{"compound": "Nb2S5", "space_group": "I4/mmm", "method": "MACE-MPA-0 (machine-learned potential)", "incompressibility [GPa]": 49}
{"compound": "Li2InGaO4", "space_group": "P-6m2", "method": "LDA+U", "directionally averaged hole effective mass (harmonic mean) [mₑ]": 1.480}
{"compound": "orthorhombic SrZrO3", "space_group": "Pnma", "system": "-3% uniaxial strain along [010]", "method": "PBEsol", "average volume per atom [Å3/atom]": 13.5, "measured": "unstrained SrZrO3 (Pnma): volume = 13.79 Å³/atom (diffraction)"}
{"compound": "NdOCl", "space_group": "P4/nmm", "system": "+1.5% uniaxial strain along [100]", "method": "PBEsol", "density of states within about 0.2 eV of the Fermi energy [states/eV per atom]": 1.915, "spin polarization around the Fermi energy [%]": 100, "largest on-site spin moment [Bohr magnetons]": 2.858, "ΔE vs. the undeformed cell [meV per atom]": 1.374, "σ_uniaxial (tensile > 0) [GPa]": 1.733}
{"compound": "TiHfS2Se2", "system": "2D slab", "method": "PBE", "remark": "doubtful", "density of states within about 0.2 eV of the Fermi energy [states/eV per atom]": 0.097}
{"compound": "AgBiS2", "space_group": "R-3m", "system": "+3.6% uniaxial strain along [11-20]", "method": "CHGNet 0.3.0+D3(BJ) (machine-learned potential)", "lowest q = 0 optical phonon frequency ν_opt (minus sign if imaginary) [cm⁻¹]": -89.25}
{"compound": "Fe2CoNi", "space_group": "P-6m2", "method": "LDA", "remark": "doubtful: it includes the strain energy of another functional's geometry", "ΔEf [eV atom⁻¹]": 0.06}
{"compound": "Mo4FeCoB4", "space_group": "P4/m", "system": "+2% biaxial strain in the (110) plane", "method": "r2SCAN+rVV10", "total magnetic moment per atom [μB per atom]": 0.37}
{"compound": "La2Au3Sb", "space_group": "Pmm2", "system": "-0.5% biaxial strain in the (001) plane", "method": "PBE", "lattice constant a [angstrom]": 3.969, "lattice parameter b [angstrom]": 4.611, "lattice parameter c [angstrom]": 8.479, "calculated density [g cm⁻³]": 10.60, "average nearest-neighbor distance [angstrom]": 2.928, "minimum first-shell distance around Sb [angstrom]": 2.740}
{"compound": "ZrTiNb2N4", "space_group": "R3m", "system": "+2% biaxial strain in the (0001) plane, other dimensions held", "method": "MS2", "calculated band gap [eV]": 0.00}
{"compound": "In2GaAlO6", "space_group": "P-6m2", "method": "PBEsol", "calculated band gap [eV]": 1.85}
{"compound": "InAlSeTe", "space_group": "P3m1", "system": "+1.6% biaxial strain in the (0001) plane, other dimensions held", "method": "rev-vdW-DF2", "effective mass of electrons [mₑ]": 0.12}
{"compound": "Ti3MoSi4", "space_group": "Pm", "system": "+3% uniaxial strain along [010]", "method": "PBE", "density of states within about 0.2 eV of the Fermi energy [states/eV per atom]": 0.703, "ΔE vs. the undeformed cell [meV per atom]": 6.535, "σ_uniaxial (tensile > 0) [GPa]": 4.367}
{"compound": "RuIrNi", "space_group": "P3m1", "method": "PBE", "density of states within about 0.2 eV of the Fermi energy [states/eV per atom]": 1.399, "Fermi velocity averaged over the Fermi surface [10⁵ m/s]": 3.602, "spin polarization around the Fermi energy [%]": -5.92, "ħω_p (directional average) [eV]": 6.914, "ħω_p,ab [eV]": 7.421, "c-axis Drude plasma frequency [eV]": 5.770}
{"compound": "MoRu", "space_group": "P4/mmm", "system": "on the lattice of NbRu", "method": "PBE", "density of states within about 0.2 eV of the Fermi energy [states/eV per atom]": 1.684, "Fermi velocity averaged over the Fermi surface [10⁵ m/s]": 3.815}
{"compound": "MgSnCd2Se4", "space_group": "C2/m", "system": "at 12 GPa", "method": "PET-OMAD-S (machine-learned potential)", "average volume per atom [Å3/atom]": 19.7}
{"compound": "CrI3", "system": "sheet", "method": "PBEsol", "largest on-site spin moment [Bohr magnetons]": 2.915}
{"compound": "SnSi4C5", "space_group": "P3m1", "method": "GW (G₀W₀@PBE)", "calculated band gap [eV]": 1.31}
{"compound": "TaVC2", "space_group": "P-6m2", "method": "LDA", "density of states within about 0.2 eV of the Fermi energy [states/eV per atom]": 0.437}
{"compound": "Na3SbS4", "space_group": "I-43m", "system": "at 0.5 GPa", "method": "PBE", "remark": "doubtful", "effective mass of electrons [mₑ]": 0.81}
{"compound": "Al2PAs", "space_group": "P3m1", "method": "GW (G₀W₀@PBE)", "calculated Eg^dir [eV]": 2.585}
{"compound": "CrZr4NbN6", "space_group": "P-3m1", "system": "on the lattice of CrTi4NbN6", "method": "LAK", "density of states within about 0.4 eV of the Fermi energy [states/eV per atom]": 0.255, "spin polarization around the Fermi energy [%]": -4.91, "largest on-site spin moment [Bohr magnetons]": 2.197}
{"compound": "AgCu2Ga", "space_group": "P4/mmm", "method": "PBEsol", "density of states within about 0.2 eV of the Fermi energy [states/eV per atom]": 0.266, "Fermi velocity averaged over the Fermi surface [10⁵ m/s]": 10.59}
{"compound": "Sc3InN4", "space_group": "C2/m", "method": "PBEsol", "arithmetic mean of the Voigt and Reuss shear moduli [GPa]": 134.8, "Young's modulus E in the Hill approximation [GPa]": 331.3, "VRH Poisson's ratio": 0.229, "isotropic aggregate VP [km s⁻¹]": 8.350, "polycrystalline shear wave velocity [km s⁻¹]": 4.953}